Simulation summary

HISS predicts that AuCoIn4Sr2 (space group Amm2, no. 38) has a volume of 24.5 Å³/atom.

CHGNet 0.3.0 (machine-learned potential) predicts that CrMn2O6Zn (space group R3, no. 146) (+1.5% (0001) biaxial strain) has a volume of 10.6 Å³/atom.

PBEsol gives Bi2O9Si3 (space group P63/m, no. 176) (pressure: 2 GPa) a volume of 13.3 Å³/atom.

r²SCAN predicts that Ti2W7 (space group P-3m1, no. 164) has a volume of 15.9 Å³/atom.

PBEsol gives S2SeSn5Te2 (space group C2/m, no. 12) a volume of 27.0 Å³/atom.

PBEsol gives AlAs7Ga6 (space group R3m, no. 160) a volume of 22.7 Å³/atom.

r²SCAN gives Ge2HfTaW2 (space group P4mm, no. 99) a volume of 16.8 Å³/atom.

rev-vdW-DF2 predicts that NbS3Se3W2 (space group P3m1, no. 156) has a volume of 19.6 Å³/atom.

PET-OMat-S (machine-learned potential) predicts that Hf (space group Im-3m, no. 229) has a volume of 22.2 Å³/atom. As measured, Hf (P63/mmc) has a volume of 22.35 Å³/atom (diffraction).

rVV10 gives C7H6FN3O4S2 (space group P1) (+2.4% biaxial strain in the (001) plane) a volume of 11.4 Å³/atom.

HISS predicts that HfTiNbSn (space group P4mm) (+1.6% biaxial strain in the (001) plane) has a volume of 19.7 Å³/atom.

r2SCAN+SOC gives Ga3Ti5 (space group Cmmm, no. 65) a volume of 15.9 Å³/atom. As measured, Ga3Ti5 (P63/mcm) has a volume of 16.55 Å³/atom (diffraction).

PBEsol predicts that Pb3Y (space group Pm-3m, no. 221) has a volume of 27.8 Å³/atom. Measurements on it find a volume of 27.89 Å³/atom (diffraction).

PBEsol gives Pd3Sc2Y (space group P4/mmm, no. 123) (+1.6% (001) biaxial strain) a volume of 18.8 Å³/atom.

HSE06 predicts that P2S6SbTl (space group P21, no. 4) has a volume of 26.3 Å³/atom.

rVV10 predicts that C10H8Cl2CuI2N2 (space group P-1, no. 2) (+0.5% [100] uniaxial strain) has a volume of 13.4 Å³/atom. Experimentally, unstrained C10H8Cl2CuI2N2 (P-1) has a volume of 13.66 Å³/atom (120 K, diffraction).

PBEsol predicts that CoPtNi6 (space group P-6m2) has a volume of 11.1 Å³/atom.

HSE06 gives Tl2Te (space group P-3m1) (+3% biaxial strain in the (0001) plane) a volume of 38.0 Å³/atom. In the lab, unstrained Tl2Te (C2/c) shows a volume of 32.68 Å³/atom (293 K, diffraction).

r²SCAN predicts that Ir4Nb5Pd (space group P4/mmm, no. 123) has a volume of 15.9 Å³/atom.

PBEsol predicts that NbNi8 (space group I4/mmm) has a volume of 11.0 Å³/atom.

rVV10 gives C6Cl2N2S4 (space group P21/c, no. 14) (pressure: 2 GPa) a volume of 15.1 Å³/atom. Experimentally, C6Cl2N2S4 (P21/c) at ambient pressure has a volume of 16.90 Å³/atom (293 K, diffraction).

r²SCAN predicts that BaO6SrZr2 (space group Pmma, no. 51) (ordered, space group Pmma, 67% unlike pairs) has a volume of 14.4 Å³/atom.

r²SCAN predicts that CaIr2Pb7 (space group I4/mmm) has a volume of 26.2 Å³/atom.

PBEsol gives AgLuMo2O8 (space group P-3m1, no. 164) a volume of 16.1 Å³/atom.

vdW-DF3-opt2 predicts that AgCo2Hf2 (space group P4/mbm, no. 127) has a volume of 15.6 Å³/atom.

PBEsol gives B2FeIrY (space group I-4m2, no. 119) a volume of 12.9 Å³/atom.

r²SCAN gives Ge2Ni2PtTi (space group P4mm, no. 99) a volume of 13.8 Å³/atom.

BLYP predicts that MgPb3S3Se (space group R3m, no. 160) has a volume of 27.4 Å³/atom.

r²SCAN predicts that Al2CdO4 (space group P21/m, no. 11) (+1% (001) biaxial strain) has a volume of 10.4 Å³/atom.

PET-OMAD-S+D3(BJ) (machine-learned potential) predicts that C6H11NO5 (space group P1, no. 1) (+0.5% [010] uniaxial strain) has a volume of 7.8 Å³/atom. In experiments on unstrained C6H11NO5 (P1), the volume is 8.15 Å³/atom (150 K, diffraction).

PET-OMAD-S (machine-learned potential) gives AlInVZr (space group P4mm, no. 99) a volume of 17.6 Å³/atom.

r²SCAN gives CO3Sr (space group R32, no. 155) a volume of 14.5 Å³/atom. Measurements on CO3Sr (Pnma) find a volume of 12.84 Å³/atom (diffraction).